When cesium lanthanum silver sulfide (CsLa₂Ag₃S₅) in #63 is calculated with r2SCAN+rVV10, the calculated minimum vertical gap between the valence and conduction bands is 2.07 eV.
When C₁₈H₂₆N₄O₁₀S₂ in #2 is calculated with HSE06 hybrid DFT, the calculated minimum vertical gap between the valence and conduction bands is 4.05 eV and the calculated band-gap energy (incl. SOC) is 3.98 eV.
We ran GW (G0W0 from r2SCAN) on KNaSmTaO5 in P4/nmm (remark: 4f levels left out) and found that its calculated minimum vertical gap between the valence and conduction bands is 5.85 eV, its Z factor at the valence band edge is 0.77, its Z(CBM) is 0.84, its calculated band-gap energy (incl. SOC) is 5.85 eV and its calculated minimum direct band gap with spin-orbit coupling is 5.85 eV.
We ran r2SCAN+rVV10 on inverse perovskite Ba₃GeO in #62 and found that its calculated minimum vertical gap between the valence and conduction bands is 0.45 eV. When it is measured, the optical gap is 0.58 eV (at an unstated temperature, by diffuse reflectance, on a polycrystal).
We ran HSE06 hybrid DFT on Pm2NpN4 in Pbam (remark: 4f levels left out) and found that its calculated minimum vertical gap between the valence and conduction bands is 2.51 eV.
When Al₂As₃K₃O₁₂ in #33 is calculated with r2SCAN meta-GGA, the calculated minimum vertical gap between the valence and conduction bands is 4.21 eV.
When the Ti-Fe-Rh-Al compound TiFeRhAl in #216 is calculated with HSE06 hybrid DFT, the calculated minimum vertical gap between the valence and conduction bands is 1.29 eV and the calculated band-gap energy (incl. SOC) is 1.28 eV.
When MgNiP4O12 in C2/c is calculated with r2SCAN+U, the calculated minimum vertical gap between the valence and conduction bands is 4.89 eV.
We ran r2SCAN+rVV10 on cesium indium bromide (CsIn₂Br₄) in #5 and found that its calculated minimum vertical gap between the valence and conduction bands is 1.83 eV.
When Cl₄FK₂Ti in #123 is calculated with HSE06 hybrid DFT, the calculated minimum vertical gap between the valence and conduction bands is 2.98 eV.
When CoSb2O3I2 in P-1 is calculated with HSE06 hybrid DFT, the calculated minimum vertical gap between the valence and conduction bands is 3.25 eV and the calculated band-gap energy (incl. SOC) is 2.88 eV.
When tetragonal copper nitroprusside (C₅CuFeN₆O) is calculated with HSE06 hybrid DFT, the calculated minimum vertical gap between the valence and conduction bands is 3.93 eV.
We ran HSE06 hybrid DFT on CdAu2O4 in I41/a and found that its calculated minimum vertical gap between the valence and conduction bands is 2.97 eV, its calculated band-gap energy (incl. SOC) is 2.98 eV and its calculated minimum direct band gap with spin-orbit coupling is 2.98 eV.
We ran HSE06 hybrid DFT on GdRuO3 in Pnma and found that its calculated minimum vertical gap between the valence and conduction bands is 1.79 eV.
We ran HSE06 hybrid DFT on calcium cadmium bromide (Ca₃CdBr₈) in #166 and found that its calculated minimum vertical gap between the valence and conduction bands is 4.28 eV and its calculated band-gap energy (incl. SOC) is 4.20 eV.
We ran r2SCAN+U on CrO₁₀Si₄ in #2 and found that its calculated minimum vertical gap between the valence and conduction bands is 2.07 eV.
We ran r2SCAN+rVV10 on C₃H₁₂N₁₂O₃ in #2 and found that its calculated minimum vertical gap between the valence and conduction bands is 3.54 eV.
When C₆H₈MnO₄S₂ in #18 is calculated with HSE06 hybrid DFT, the calculated minimum vertical gap between the valence and conduction bands is 4.98 eV.
When C₁₇H₁₅ClO₅ in #2 is calculated with HSE06 hybrid DFT, the calculated minimum vertical gap between the valence and conduction bands is 3.25 eV and the calculated band-gap energy (incl. SOC) is 3.25 eV.
We ran r2SCAN+U on lead cadmium manganese fluoride (PbCdMnF₆) in #163 and found that its calculated minimum vertical gap between the valence and conduction bands is 3.16 eV and its calculated band-gap energy (incl. SOC) is 2.70 eV.
When potassium yttrium titanium oxide (KYTi₂O₆) in #15 is calculated with HSE06 hybrid DFT, the calculated minimum vertical gap between the valence and conduction bands is 5.86 eV and the calculated band-gap energy (incl. SOC) is 5.72 eV.
When C₁₈H₂₈Br₂O₂ in #2 is calculated with HSE06 hybrid DFT, the calculated minimum vertical gap between the valence and conduction bands is 4.36 eV and the calculated band-gap energy (incl. SOC) is 4.29 eV.
We ran HSE06 hybrid DFT on C₁₄H₁₂ClNO₃ in #2 and found that its calculated minimum vertical gap between the valence and conduction bands is 3.71 eV and its calculated band-gap energy (incl. SOC) is 3.69 eV.
When rubidium radium nickel fluoride (RbRa₂Ni₂F₉) in #160 is calculated with r2SCAN+U, the calculated minimum vertical gap between the valence and conduction bands is 5.26 eV and the calculated band-gap energy (incl. SOC) is 5.21 eV.